## BeS₃Si (C222₁, No. 20)
HSE06 results
computed E_g: 3.68 eV

## CuOsRe₃ (P3̄m1, No. 164)
r2SCAN results
formation energy: 0.05 eV atom⁻¹

## BaGaO₆SrTa (F4̄3m, No. 216)
PBE0, of the electrons alone, at long wavelengths results
optical birefringence: 0.000
index of refraction (n): 2.027

## CdNiO₂ (R3̄m, No. 166)
r2SCAN+U results
largest site-resolved magnetic moment: 1.70 μ_B
spontaneous magnetization: 0.00 T
magnetic energy difference ΔE = E_other − E_FM (lowest-energy other order): -5 meV per magnetic atom

## ErMg₂S₂Se (P3̄m1, No. 164), (101̄2) surface
r2SCAN results
electron work function: 2.44 eV

## Al₁₄GeTa₂Zn₃ (R3̄m, No. 166)
PBEsol results
magnetic moment: 0.00 μB per atom

## chalcopyrite As₂BeGe, (110) surface
r2SCAN results
ionisation energy: 5.25 eV

## AsCsPb (P6₃mc, No. 186)
strained cells' levels (r2SCAN, without spin-orbit coupling) results
deformation potential constant for holes: 0.3 eV

## BiCdO₆Sr₂ (P2₁/c, No. 14)
r2SCAN results
crystallographic density D_x: 6.74 g/cm3
energy above the convex hull of competing phases: 71 meV per atom
cohesive energy: 4.24 eV atom⁻¹
D(E_F): 0.45 per eV per atom

## Zr4MoN2 (I4/mmm)
r2SCAN results
formation energy: -1.13 eV atom⁻¹

## DyKS₂ (R3̄m, No. 166)
r2SCAN results
remark: 4f moments left out
magnetic moment: 0.00 μB per atom

## MgAs2Te2Se2 (R-3m)
HSE06 results
computed E_g: 1.07 eV

## HfN₅NbZn₃ (P2₁, No. 4), temperature: 300
Boltzmann equation in the hybrid HSE06 results
orientationally averaged κ_ph at T = 300 K from the BTE with HSE06 force constants: 14.67 W/(m K)
smallest eigenvalue of the HSE06 κ_l tensor at 300 K: 12.9 W/(m K)
ratio of largest to smallest principal lattice thermal conductivity at 300 K from the phonon Boltzmann equation at the HSE06 level: 1.24
average phonon linewidth-to-frequency ratio at 300 K from the Boltzmann transport equation with HSE06: 1.11 %
wave-like tunneling fraction of κ_L at 300 K from the Boltzmann transport equation with HSE06: 1.73 %

## hexagonal SeZn, bands: hse06, direction: fastest, kelvin: 300, field: 100, length: 50, alpha: 0.77
ensemble Monte Carlo (on r2SCAN's valleys corrected by HSE06, with an input set by hand) results
remark: with an input chosen by hand
mean electron velocity over the first 50 nm of travel (E = 100 kV/cm): 3.46 10⁷ cm/s
electron drift mobility in the field direction from Monte Carlo simulation: 890 cm2/V·s

## HgO₄SiZn (I4̄, No. 82)
r2SCAN results
lowest hole effective mass in any crystal direction: 2.01 m0
largest principal effective mass of holes: 2.80 m0
magnitude of the exchange splitting of the valence band edge: 0.00 eV
energy separation between the highest and second-highest valence bands at the VBM k-point: 0.53 eV

## CuNaO₂ (C2/m, No. 12), temperature: 300
Boltzmann equation in PET-MAD, on a structure that the potential relaxed and DFT didn't results
coherence fraction κ_C/κ_L at 300 K (MLIP, BTE): 1.55 %
proportion of heat-carrying phonon scattering due to 4-phonon interactions at 300 K (Peierls-Boltzmann equation, machine-learning force field): 14.9 %
phonon mean-free-path at a normalised accumulated thermal conductivity of 0.5 at 300 K (Peierls–Boltzmann equation, ML interatomic potential): 25.2 nm
a-axis lattice thermal conductivity at 300 K (BTE, machine-learned potential): 5.67 W/(m K)
κ_ph,b (300 K, MLIP + BTE): 34.88 W/(m K)
κ_L along c at 300 K (MLIP-BTE): 7.57 W/(m K)

## Sr4La4Al6HfWO24 (C2/m)
r2SCAN results
atomic volume: 11.5 Å³/atom

## O₂Te (P3₂21, No. 154), element: O
harmonic phonons in HSE06 (as a correction to r2SCAN's) results
lowest ω_opt(Γ) from HSE06 (< 0 if imaginary): 113 1/cm
maximum HSE06 phonon frequency at Γ (no NAC): 803 1/cm
wavenumber of the softest cell-doubling phonon with the HSE06 hybrid functional (negative when imaginary): 34 1/cm
largest imaginary phonon frequency (HSE06, given as negative, 0 if none): 0 1/cm
maximum phonon frequency (HSE06): 817 1/cm
first moment of the normalized HSE06 phonon DOS: 342 1/cm
lab value: O2Te (alpha-O2Te tetragonal, P41212): highest zone-centre phonon 784 cm⁻¹ (single crystal, polarized Raman)

## CaNbO₂₈Si₈SrTa₃ (P1, No. 1)
at 0 K, r2SCAN results
largest component of the clamped Pockels tensor: 46.87 pm/V
n³r^S in the optimum orientation: 284.3 pm/V
max. n³r^S/ε (ε parallel to the field): 10.47 pm/V

## MgS₃Zn₂ (Imm2, No. 44)
r2SCAN+rVV10 results
formation energy: -1.18 eV atom⁻¹

## Ge₂LiSbTe₄ (R3m, No. 160)
r2SCAN+rVV10 results
computed E_g: 0.81 eV

## Lu₂O₅Zr (Cmcm, No. 63)
r2SCAN0 results
atomic volume: 14.8 Å³/atom

## AtO₆Si₃ (C2/m, No. 12)
r2SCAN+rVV10 results
formation energy: -2.71 eV atom⁻¹

## sulvanite-type Cu₃Se₄Ta
HSE06 results
computed E_g: 2.54 eV
lab value: band gap 2.36 eV (powder, optical measurement)